At the HSE12s level, TiPd2 [I4/mmm, #139] (+3% uniaxial strain along [100]) shows a theoretical E_gap of 0.0 eV. According to AM05, WC-type zirconium monotelluride (+3% uniaxial strain along [1-100]) has a theoretical E_gap of 0.0 eV. According to optPBE-vdW, Mg4Pd3Cu [Fmmm, #69] has a theoretical E_gap of 0.0 eV. At the rev-vdW-DF2 level, Mo2WVSe5Te3 [Pm, #6] shows a theoretical E_gap of 0.0 eV. At the HSE06 hybrid DFT level, ordered AlAs0.375Sb0.625 [R3m, #160] (at 2 GPa) shows a theoretical E_gap of 1.2 eV. At the optB88-vdW level, LaIrGe3 [I4mm, #107] shows a theoretical E_gap of 0.0 eV. Measurements on it find a band gap of 0 eV (a metal, no gap). At the HISS level, Nb2CrMn3Ru6 [C2/m, #12] shows a theoretical E_gap of 0.0 eV. At the rev-vdW-DF2 level, AsOFCl2 [P21/c, #14] (at 1 GPa) shows a theoretical E_gap of 2.7 eV.